Computed values

When InAlPAs (P3m1) (-1.2% biaxial strain in the (0001) plane) is calculated with PBEsol, the volume per atom is 23.7 Å^3/atom. In the lab, ZnTe (P63mc) shows a volume of 27.59 Å³/atom (diffraction). When wurtzite ZnTe (P63mc) is calculated with r2SCAN, the volume per atom is 28.3 Å^3/atom. We ran LDA on TiSiC$_{2}$ (P3m1, trigonal) (+2.25% [11-20] uniaxial strain) (remark: doubtful: the k-points may have missed a band edge, or a crossing of bands) and found that its electron band mass is 0.30 m_e. When ReB$_{2}$ (R-3m, rhombohedral) is calculated with PBEsol, the D(E) averaged from about 0.2 eV below to about 0.2 eV above E$_{F}$ is 0.273 states/eV per atom, the direction-averaged Drude plasma frequency is 6.095 eV, the intraband plasma energy for polarisation parallel to the basal plane is 6.399 eV, the c-axis unscreened plasma energy is 5.436 eV, the product of resistivity and electron mean free path, averaged over directions is 9.648 10⁻¹⁶ Ω m² and the in-plane ρλ product is 8.621 10⁻¹⁶ Ω m². We ran PBEsol on ordered In$_{0.5}$Ga$_{0.5}$N (P3m1, trigonal) (-3% (0001) biaxial strain) and found that its arithmetic mean of the Voigt and Reuss shear moduli is 71.87 GPa, its E$_{VRH}$ is 190.7 GPa, its C11 is 285.0 GPa, its C12 is 138.3 GPa and its C13 is 110.1 GPa. We ran r2SCAN on CSi3 (P3m1) and found that its D(E) averaged from about 0.2 eV below to about 0.2 eV above E$_{F}$ is 0.242 states/eV per atom. We ran r2SCAN on hcp Cd (P6$_{3}$/mmc, hexagonal) (under an applied pressure of 2 GPa) and found that its lowest ω$_{opt}$(Γ) (< 0 if imaginary) is 43.33 cm^-1. We ran PBEsol on GaAlN2 (P3m1) and found that its lowest ω$_{opt}$(Γ) (< 0 if imaginary) is 181.2 cm^-1, its isotropic average of the lattice thermal conductivity tensor at 300 K is 169.6 W m⁻¹ K⁻¹, its in-plane (⊥ c) lattice thermal conductivity at 300 K is 192.5 W m⁻¹ K⁻¹, its lattice thermal conductivity parallel to c (300 K) is 123.7 W m⁻¹ K⁻¹ and its average κ$_{L}$ at 300 K (isotopically pure) is 181.6 W m⁻¹ K⁻¹. When YGaN$_{2}$ (P-4m2, tetragonal) (under an applied pressure of 5 GPa) is calculated with PBEsol, the calculated bandgap is 0.43 eV. When KO$_{3}$Br (R3m, rhombohedral) is calculated with HSE06@PBE, the calculated E$_{g}$ (direct) is 5.009 eV. We ran PBEsol on antifluorite Na$_{2}$Se (Fm-3m, cubic) (under an applied pressure of 3 GPa) (remark: doubtful) and found that its harmonic mean of the directional hole effective masses is 0.726 m_e. When AgCl (Fm-3m) is measured, the volume is 21.33 Å³/atom (diffraction). We ran PBE+D3(BJ) on rock-salt AgCl (Fm-3m) and found that its volume per atom is 21.1 Å^3/atom. Experimentally, unstrained Sn (I41/amd) has a volume of 27.06 Å³/atom (298 K, diffraction). When β-Sn (I4$_{1}$/amd, tetragonal) (+2% (001) biaxial strain) is calculated with PBEsol, the volume per atom is 27.6 Å^3/atom. We ran r2SCAN on ordered Ge$_{0.25}$Si$_{0.75}$ (P3m1, trigonal) (-0.5% [0001] uniaxial strain) and found that its mean transverse normal strain is 0.067 %. When ordered Sn$_{0.5}$Ge$_{0.5}$O$_{2}$ (Cmmm, orthorhombic) is calculated with PBEsol, the lattice constant a is 6.451 Å, the unit cell dimension b is 6.562 Å, the c-axis length is 3.060 Å, the D$_{calc}$ is 6.547 g/cm³ and the avg. NN distance r$_{NN}$ is 1.929 Å. We ran EAM (force field) on A15 Mo$_{3}$Al (Pm-3n, cubic) and found that its volume per atom is 16.5 Å^3/atom. We ran rev-vdW-DF2 on Ag$_{2}$CuRu (P3m1, trigonal) (in the Ag$_{2}$CuAl lattice) (remark: doubtful) and found that its maximum local spin moment is 0.605 Bohr magnetons. We ran PBEsol+SOC on fluorite-type PtAl2 (Fm-3m) (at 3 GPa) and found that its D(E) averaged from about 0.2 eV below to about 0.2 eV above E$_{F}$ is 0.385 states/eV per atom and its average band velocity magnitude at E$_{F}$ is 9.593 10⁵ m/s. When cubic TiC is calculated with LDA, the D(E) averaged from about 0.4 eV below to about 0.4 eV above E$_{F}$ is 0.162 states/eV per atom. When NiCoSi$_{2}$ (P4/mmm, tetragonal) is calculated with PET-OMat-S (machine-learned potential), the volume per atom is 10.9 Å^3/atom. When ordered ZnSe$_{0.5}$Te$_{0.5}$ (P-4m2, tetragonal) (-2.4% (001) biaxial strain) is calculated with PBEsol, the polycrystalline shear wave velocity is 2.120 km/s and the Debye temperature from elastic constants is 243.3 K. When AlGaP2 (P-4m2) is calculated with HSE06+D3(BJ) (remark: doubtful: it includes the strain energy of another functional's geometry), the mixing energy relative to AlP and GaP in the F-43m structure is 2.913 meV per atom. When Cu2O (Pn-3m) is measured, the band gap is 2.1 eV (direct). We ran GW (G0W0@PBE) on cuprite Cu$_{2}$O and found that its calculated bandgap is 1.13 eV. When Ti (P63/mmc) is measured, the volume is 17.64 Å³/atom (diffraction). We ran GFN1-xTB (tight binding) on α-Ti (P63/mmc) and found that its volume per atom is 18.3 Å^3/atom.